rock-salt NiO by r2SCAN+U (remark: without scattering by spins) => lattice thermal conductivity along a at 300 K by the Boltzmann equation in r2SCAN+U 41.94 W/(m K), lattice thermal conductivity along b at 300 K by the Boltzmann equation in r2SCAN+U 41.94 W/(m K), lattice thermal conductivity along c at 300 K by the Boltzmann equation in r2SCAN+U 41.94 W/(m K), lattice thermal conductivity in its best direction at 300 K by the Boltzmann equation in r2SCAN+U 41.94 W/(m K), mean lattice thermal conductivity with one isotope of each element at 300 K by the Boltzmann equation in r2SCAN+U 43.62 W/(m K); vs experimental value: thermal conductivity = 0.37 W/(cm K) (single crystal, 310 K), thermal conductivity = 0.4 W/(cm K) (273 K)
pseudobrookite-type Ti₂CoO₅ by r2SCAN+U (remark: without scattering by spins) => lattice thermal conductivity along a at 300 K by the Boltzmann equation in r2SCAN+U 9.31 W/(m K), lattice thermal conductivity along b at 300 K by the Boltzmann equation in r2SCAN+U 8.50 W/(m K), lattice thermal conductivity along c at 300 K by the Boltzmann equation in r2SCAN+U 8.32 W/(m K), lattice thermal conductivity in its best direction at 300 K by the Boltzmann equation in r2SCAN+U 9.31 W/(m K), mean lattice thermal conductivity with one isotope of each element at 300 K by the Boltzmann equation in r2SCAN+U 8.73 W/(m K); vs experimental value: thermal conductivity = 3.045 W/(m K) (polycrystal, 295 K, transient plane source)
orthorhombic Al₂Ga₂Sb₂O₉ (space group Pbam, no. 55) by r2SCAN+U => lattice thermal conductivity along a at 300 K by the Boltzmann equation in r2SCAN+U 8.45 W/(m K), lattice thermal conductivity along b at 300 K by the Boltzmann equation in r2SCAN+U 9.22 W/(m K), lattice thermal conductivity along c at 300 K by the Boltzmann equation in r2SCAN+U 12.23 W/(m K), lattice thermal conductivity in its best direction at 300 K by the Boltzmann equation in r2SCAN+U 12.23 W/(m K), free path beyond which half of the heat is carried at 300 K by the Boltzmann equation in r2SCAN+U 116.8 nm, mean lattice thermal conductivity with one isotope of each element at 300 K by the Boltzmann equation in r2SCAN+U 10.05 W/(m K)
tetragonal VNbO₅ (space group P4/n, no. 85) by r2SCAN+U+rVV10 => lattice thermal conductivity along a at 300 K by the Boltzmann equation in r2SCAN+U 6.36 W/(m K), lattice thermal conductivity along b at 300 K by the Boltzmann equation in r2SCAN+U 6.36 W/(m K), lattice thermal conductivity along c at 300 K by the Boltzmann equation in r2SCAN+U 3.98 W/(m K), share of the heat-carrying phonons' scattering that is by four-phonon collisions at 300 K by the Boltzmann equation in r2SCAN+U 8.3 %, free path beyond which half of the heat is carried at 300 K by the Boltzmann equation in r2SCAN+U 23.4 nm, mean lattice thermal conductivity with one isotope of each element at 300 K by the Boltzmann equation in r2SCAN+U 5.58 W/(m K)
CaZn3Ti4O12 (space group Im-3) by r2SCAN+U => lattice thermal conductivity along a at 300 K by the Boltzmann equation in r2SCAN+U 3.60 W/(m K), lattice thermal conductivity along b at 300 K by the Boltzmann equation in r2SCAN+U 3.60 W/(m K), lattice thermal conductivity along c at 300 K by the Boltzmann equation in r2SCAN+U 3.60 W/(m K), lattice thermal conductivity in its best direction at 300 K by the Boltzmann equation in r2SCAN+U 3.60 W/(m K), free path beyond which half of the heat is carried at 300 K by the Boltzmann equation in r2SCAN+U 2.3 nm, share of the heat-carrying phonons' scattering that is by four-phonon collisions at 300 K by the Boltzmann equation in r2SCAN+U 11.1 %
Li4Fe(P3O9)2·4H2O (space group P-1) by r2SCAN+U (remark: without scattering by spins) => lattice thermal conductivity along a at 300 K by the Boltzmann equation in r2SCAN+U 1.63 W/(m K), lattice thermal conductivity along b at 300 K by the Boltzmann equation in r2SCAN+U 1.80 W/(m K), lattice thermal conductivity along c at 300 K by the Boltzmann equation in r2SCAN+U 1.64 W/(m K), lattice thermal conductivity in its best direction at 300 K by the Boltzmann equation in r2SCAN+U 1.95 W/(m K), mean lattice thermal conductivity with one isotope of each element at 300 K by the Boltzmann equation in r2SCAN+U 1.73 W/(m K)
LaBi3Ni4O12 (space group P1) by r2SCAN+U (remark: without scattering by spins) => lattice thermal conductivity along a at 300 K by the Boltzmann equation in r2SCAN+U 2.03 W/(m K), lattice thermal conductivity along b at 300 K by the Boltzmann equation in r2SCAN+U 2.05 W/(m K), lattice thermal conductivity along c at 300 K by the Boltzmann equation in r2SCAN+U 1.92 W/(m K), lattice thermal conductivity in its best direction at 300 K by the Boltzmann equation in r2SCAN+U 2.30 W/(m K), mean lattice thermal conductivity with one isotope of each element at 300 K by the Boltzmann equation in r2SCAN+U 2.01 W/(m K)
Cu2CoTeO6 (space group I212121) by r2SCAN+U+rVV10 (remark: without scattering by spins) => lattice thermal conductivity along a at 300 K by the Boltzmann equation in r2SCAN+U 2.08 W/(m K), lattice thermal conductivity along b at 300 K by the Boltzmann equation in r2SCAN+U 2.15 W/(m K), lattice thermal conductivity along c at 300 K by the Boltzmann equation in r2SCAN+U 2.03 W/(m K), mean lattice thermal conductivity with one isotope of each element at 300 K by the Boltzmann equation in r2SCAN+U 2.09 W/(m K), lattice thermal conductivity in its best direction at 300 K by the Boltzmann equation in r2SCAN+U 2.15 W/(m K)